Q: What does DD-r²SCANH give for rhombohedral Be₄SeO₇ in R3, no. 146?
A: The computed band gap is 5.51 eV.

Task: estimate the HISS result for a (10-10) slab of hexagonal Zr₃RhNi₂Ga₃ in P-62m, no. 189 (12.0 Å thick).
Answer: computed band gap 0.00 eV

Q: What does GAM give for a (010) slab of monoclinic Ni₃Sn₂Sb₂ in Cm, no. 8 (6.0 Å thick)?
A: The computed band gap is 0.00 eV.

Task: estimate the mBEEF result for a (100) surface slab of ordered W₀.₇₅Mo₀.₂₅C (~7 Å thick ({11-20} of the parent hexagonal lattice)).
Answer: computed band gap 0.00 eV

Q: What does r²SCAN+D3(BJ) give for a (11-20) slab of rhombohedral Ti₂ZrMoC₄ in R3m, no. 160 (4.7 Å thick)?
A: The computed band gap is 0.00 eV.

Task: estimate the HSE06 result for a (110) slab of monoclinic Ge₂SbTe₄ in C2/m, no. 12 (3.9 Å thick).
Answer: computed band gap 0.00 eV

Q: What does HISS give for the (10-10) surface of CaAg4ZnGa2 in R-3m (6.4 Å film)?
A: The computed band gap is 0.00 eV.

Task: estimate the PBEsol result for orthorhombic Pt₂AuCu₃Pd₂ in Fmmm, no. 69.
Answer: computed band gap 0.00 eV

Q: What does TM give for a (110) slab of monoclinic Pd₈Si₂S in C2/m, no. 12 (3.8 Å thick)?
A: The computed band gap is 0.00 eV.

Task: estimate the HSEsol result for orthorhombic SrMgSn in Pnma, no. 62.
Answer: computed band gap 0.00 eV

Task: estimate the optPBE-vdW result for rhombohedral SrPd₂Al in R-3m, no. 166.
Answer: computed band gap 0.00 eV

Q: What does HSEsol give for a (11-20) slab of rhombohedral MgLaPd₄In₂ in R-3m, no. 166 (11.3 Å thick)?
A: The computed band gap is 0.00 eV.

Q: What does HSE06 give for a (110) slab of tetragonal HfAlC₂ in P4/mmm, no. 123 (9.0 Å thick)?
A: The computed band gap is 0.00 eV.

Task: estimate the r2SCAN result for tetragonal HfGeO₄ in P4/nbm, no. 125.
Answer: computed band gap 4.61 eV

Q: What does vdW-DF3-opt1 give for a (001) slab of cubic CaInF₆ in Fm-3m, no. 225 (4.3 Å thick)?
A: The computed band gap is 0.00 eV.

Q: What does HSE06+D3(BJ) give for triclinic Zn₅HgS₆ in P1, no. 1?
A: The computed band gap is 2.03 eV.

Task: estimate the N12-SX result for the (100) surface of FrCdP in P4/nmm (9.0 Å film).
Answer: computed band gap 0.84 eV

Task: estimate the r2SCAN result for monoclinic ordered Sb₃Te₁.₅Se₀.₅ in Pm, no. 6.
Answer: computed band gap 0.00 eV

Q: What does HISS give for the (100) surface of SrCuSF in P4/nmm (9.7 Å film)?
A: The computed band gap is 3.05 eV.
Experimentally, bulk SrCuSF (P4/nmm) has a band gap of 3.1 eV.

Task: estimate the PBEsol result for a (100) slab of tetragonal RuGeSi in P4/nmm, no. 129 (10.2 Å thick).
Answer: computed band gap 0.00 eV

Q: What does r²SCAN+rVV10 give for orthorhombic AgGaS₂ in Pmn2₁, no. 31 (remark: doubtful: the gap is so narrow that the bands may be crossed or inverted)?
A: The computed band gap is 0.09 eV.
Experimentally, AgGaS2 (chalcopyrite, I-42d) has a band gap of 2.64 eV (298 K, direct).

Task: estimate the HSE03+SOC result for a (100) slab of orthorhombic CuInS₂ in Pnma, no. 62 (19.2 Å thick).
Answer: computed band gap 1.48 eV
When bulk CuInS2 (I-42d) is measured, the band gap is 1.53 eV (bulk).

Q: What does HSE06 give for a (001) slab of monoclinic Hf₂TiN₂ in C2/m, no. 12 (22.5 Å thick)?
A: The computed band gap is 0.00 eV.

Q: What does MS1 give for a (110) slab of tetragonal ordered MgS₀.₅Te₀.₅ in I-42d, no. 122 (10.7 Å thick)?
A: The computed band gap is 3.18 eV.

Q: What does HSE06 give for the (010) surface of Lu2Si2O7 in P21/c (15.9 Å film)?
A: The computed band gap is 5.74 eV.
In the lab, bulk Lu2Si2O7 (C2/m) shows an optical gap of 7.15 eV (10 K, exciton peak in synchrotron VUV luminescence excitation).

Q: What does HISS give for a (110) slab of tetragonal Y₅ScCu₄ in P4/mmm, no. 123 (9.7 Å thick)?
A: The computed band gap is 0.00 eV.

Q: What does r2SCAN give for tetragonal Al₃B₂As₅ in I-4m2, no. 119?
A: The computed band gap is 0.85 eV.

Q: What does PBEsol+DMFT give for a (0001) slab of rhombohedral Mn₂Bi₃ in R-3c, no. 167 (8.7 Å thick)?
A: The computed band gap is 0.00 eV.

Q: What does HSE06 give for a (100) surface slab of MnCoSn₄ (roughly 10 Å in thickness, outermost Sn sites occupied by Pb)?
A: The computed band gap is 0.00 eV.

Task: estimate the evGW0@PBEsol result for the (010) surface of MgBe2S3 in Cc (5.5 Å film).
Answer: computed band gap 5.42 eV

Q: What does rVV10 give for CuAsSe2 in Pnma?
A: The computed band gap is 0.16 eV.

Task: estimate the HSEsol+SOC result for a (101) slab of tetragonal PdTl₂ in I4/mcm, no. 140 (6.5 Å thick).
Answer: computed band gap 0.00 eV
Experiment gives bulk PdTl2 (C16, I4/mcm) a band gap of 0 eV (a metal, no gap).